DFT results

We ran revPBE+D3(BJ) on tetragonal KBiO2 (P4mm) (remark: doubtful: the cell is unstable against strain in DFT) and found that its elastic constant C11 is 59.64 GPa, its elastic constant C12 is 100.4 GPa, its elastic constant C13 is 24.48 GPa, its elastic constant C33 is 36.31 GPa and its elastic constant C44 is 26.05 GPa.
When hexagonal W3MoS8 (P-6m2) is calculated with HSE06@PBE, the calculated band gap is 1.30 eV. Measurements on Mo0.25W0.75S2 (alloy, P63/mmc) find a band gap of 2.27 eV (1 layer, 300 K, scanning tunnelling spectroscopy).
When SiO2 (P6222) is calculated with RPBE, the calculated band gap is 5.70 eV. When SiO2 (quartz, P3121) is measured, the band gap is 9.0 eV (approximate).
We ran MACE-MPA-0 (machine-learned potential) on orthorhombic Ba2SrSn3O9 (Cmmm) and found that its bulk modulus is 134 GPa.
When trigonal NiCuAl (P3m1) is calculated with r²SCAN (remark: doubtful: it includes the strain energy of another functional's geometry), the energy of formation is -0.14 eV/atom.
When monoclinic NdLu2CrSe6 (P21/m) is calculated with GGA-PBE (remark: 4f levels left out), the calculated gap between filled and empty bands at the mesh's k-points, which can be wider than the band gap (0 if under 0.1 eV) is 0.60 eV.
When rhombohedral CaY2CrO6 (R-3) is calculated with PBEsol+U, the volume is 12.6 Å³/atom.
When CoZnTe2 (P-3m1) (-0.75% uniaxial strain along [11-20]) is calculated with rSCAN, the density of states within about 0.2 eV of the Fermi level is 0.714 states/eV per atom and the mean Fermi velocity is 4.212 10⁵ m/s.
We ran GGA-PBEsol on rutile hafnium dioxide (-2% uniaxial strain along [100]) and found that its lattice constant c is 3.205 Å, its density is 9.494 g/cm³, its mean distance to the nearest neighbour is 2.070 Å, its shortest distance from O to its first shell of neighbours is 2.070 Å, its longest distance from O to its first shell of neighbours is 2.077 Å and its mean transverse strain is 0.755 %. In experiments on unstrained HfO2 (phase not stated), the density is 10.01 g/cm³.
When rhombohedral Al6MoO12 (R-3) (+1.12% shear strain between [11-20] and [1-100]) is calculated with GGA-PBEsol, the energy relative to the unstrained cell is 0.436 meV/atom and the shear stress is 1.386 GPa.
When monoclinic Sn2GeSi3N8 (Pm) (-1% biaxial strain in the (010) plane) is calculated with PET-OMat-S (machine-learned potential), the energy relative to the unstrained cell is 2.571 meV/atom and the mean in-plane stress, positive in tension is -3.405 GPa.
When W (Im-3m) is calculated with SevenNet-0 (machine-learned potential), the longitudinal speed of sound in a polycrystal is 4.266 km/s, the transverse speed of sound in a polycrystal is 1.291 km/s and the elastic Debye temperature is 173.0 K. Measurements on it find a longitudinal speed of sound of 5320 m/s, or 5.32 km/s (293 K), a transverse speed of sound of 2.89 km/s (ultrasonic) and a Debye temperature of 388 K (calorimetric).